First-principles data

When ordered Ga0.5In0.5As0.75Sb0.25 (Pmm2, #25) is calculated with PET-OMAD-S (machine-learned potential), the compression modulus is 54 GPa.

We ran PBEsol on FeNbO4 (Cmmm) (remark: not the ground state; without LO-TO splitting) and found that its top zone-centre optical mode is 734 cm-1. In experiments on FeNbO4 (monoclinic, ordered wolframite type, P2/c), the highest zone-centre phonon is 818 cm⁻¹ (powder, Raman).

When the (1 1 0) facet of gallium antimonide GaSb (slab thickness = 4.3 Å) is calculated with HSE06, the IP is 5.21 eV. Experimentally, it has an ionisation energy of 4.91 eV ((110) face).

We ran r2SCAN on the (10-10) facet of molybdenum chromium nitride Mo3CrN4 (P-3m1, #164) (slab thickness = 9.8 Å) (remark: doubtful) and found that its N(E) within ~0.2 eV of E_F is 0.553 states/eV per atom.

We ran LDA on the (010) surface of KYC4 (C2/m) (9.7 Å film) (remark: doubtful: it includes the strain energy of another functional's geometry) and found that its specific surface energy is 0.83 J/m2.

We ran SevenNet-0+D3(BJ) (machine-learned potential) on the (11-20) facet of scandium copper sulfide ScCuS2 (P3m1, #156) (slab thickness = 5.6 Å) and found that its specific surface energy is 1.05 J/m2.

When the (0 0 1) facet of tetragonal CsReO4 (I4_1/amd, #141) (slab thickness = 14.7 Å) is calculated with HSE06@PBE, the IP is 8.51 eV.

When wurtzite CdSe (P63mc) is calculated with PBEsol, the theoretical lowest direct bandgap is 0.413 eV. As measured, it has a band gap of 1.75 eV (298 K).

When the (10-10) facet of wurtzite GaAs (P6_3mc, #186) (slab thickness = 10.6 Å) is calculated with HSE06@PBE, the conduction band minimum below the vacuum level is 3.86 eV. In experiments on GaAs (cubic, F-43m), the electron affinity is 4.07 eV.

When hcp Hf (P6_3/mmc, #194) is calculated with PBEsol (remark: doubtful), the average band velocity magnitude at E_F is 3.507 10⁵ m/s.

We ran PBEsol on the (0 0 1) facet of ordered Ge0.5Si0.5O2 (P2_1, #4) (slab thickness = 14.1 Å) and found that its IP is 8.08 eV.

When Bi3SbTe6 (Cm, #8) is calculated with PET-OMat-S (machine-learned potential) (remark: doubtful: it includes the strain energy of another functional's geometry), the formation energy from the elements is -0.18 eV per atom.

We ran r2SCAN on the (11-20) facet of ordered In0.5Al0.5N (R3m, #160) (slab thickness = 6.6 Å) and found that its IP is 5.39 eV.

When Br at the Se position (next to 1 Hg and 3 Mg) in ordered Mg0.5Hg0.5Se (R3m, #160) (substitution level 1/14) is calculated with PBEsol, the substitution energy is 0.12 eV.

We ran PBEsol on the (11-20) facet of intermetallic CoPtNi (P3m1, #156) (slab thickness = 6.5 Å) and found that its N(E) within ~0.2 eV of E_F is 1.216 states/eV per atom, its DOS spin polarization near E_F is -60.36 % and its highest spin moment of any atom is 1.974 Bohr magnetons.

We ran PBEsol on PbSn4SeTe4 (I4/mmm) and found that its formation energy from the elements is -0.33 eV per atom.

When Zn3SSe2 (P3m1, #156) is calculated with PET-OMAD-S (machine-learned potential), the formation energy from the elements is -0.72 eV per atom.

When In at the Hg position (4-fold site) in lead mercury zinc selenide PbHg2Zn3Se6 (Cm, #8) (substitution level 1/6) is calculated with r2SCAN, the theoretical largest spacing between adjacent energy levels near the Fermi level is 1.288 eV and the theoretical energy separation between the highest filled and lowest empty states is 0.000 eV.

We ran PBEsol on C at the N position (next to 3 Al and 1 Ga) in ordered Ga1.5Al0.5NP (P3m1, #156) (substitution level 1/8) and found that its substitution energy is 1.92 eV.

We ran HSE06@PBE on the (1 1 0) facet of anatase-type ZrO2 (slab thickness = 5.7 Å) and found that its conduction band minimum below the vacuum level is 2.10 eV. When ZrO2 (phase not stated) is measured, the electron affinity is 2.07 eV.

We ran PET-OMAD-S (machine-learned potential) on epsilon-Au3In and found that its formation energy from the elements is -0.13 eV per atom.

We ran HSE06+D3(BJ)-ATM on the tin oxide SnO2 (Pbca, #61) and found that its theoretical largest spacing between adjacent energy levels near the Fermi level is 2.992 eV and its theoretical energy separation between the highest filled and lowest empty states is 2.992 eV. In the lab, SnO2 (rutile, P42/mnm) shows a band gap of 3.8 eV (powder, UV-vis-NIR diffuse reflectance).

We ran PBEsol on the (11-20) facet of indium fluoride InF3 (R-3c, #167) (slab thickness = 5.4 Å) and found that its average distance from each atom to its closest neighbor is 2.002 Å, its slab thickness d between the centres of the outermost atoms is 5.551 Å and its shortest interatomic distance d_min is 1.925 Å.

When the (1 0 0) facet of lanthanum manganese silicide LaMnSi (P4/nmm, #129) (slab thickness = 10.0 Å) is calculated with PBEsol, the N(E) within ~0.2 eV of E_F is 0.809 states/eV per atom, the DOS spin polarization near E_F is -16.94 % and the highest spin moment of any atom is 2.047 Bohr magnetons.

When Ca3Hf3Sn2C2 (P-4m2) is calculated with r2SCAN, the formation energy from the elements is -0.43 eV per atom.

We ran PBEsol on a neutral In-on-As antisite in In2BP2As (I-4m2, #119) (30-atom simulation cell) (remark: doubtful) and found that its N(E) within ~0.4 eV of E_F is 0.233 states/eV per atom.

When intermetallic TiCo (P4/mmm, #123) is calculated with PET-OMat-S (machine-learned potential), the volume per atom is 13.3 Å^3/atom.

We ran HSE06 on a sheet of cadmium iron bromide CdFeBr4 and found that its net magnetic moment μ is 0.67 μB per atom.

We ran optB88-vdW on the (1 0 0) facet of ordered Hf0.5Ti0.5O2 (I-4m2, #119) (slab thickness = 7.8 Å) and found that its IP is 7.10 eV.

When the (0001) surface of CoNi3 (P63/mmc) (4.0 Å film) is calculated with MEAM (force field), the specific surface energy is 1.59 J/m2.

We ran HSE06+D4 on the (11-20) facet of ordered GaAs0.5Sb0.5 (P3m1, #156) (slab thickness = 8.4 Å) and found that its theoretical E_g is 1.65 eV. Measurements on bulk GaAs0.5Sb0.5 (alloy, F-43m) find a band gap of 0.81 eV.

When Sn5SiC6 (P31m, #157) is calculated with r2SCAN, the formation energy from the elements is 0.55 eV per atom.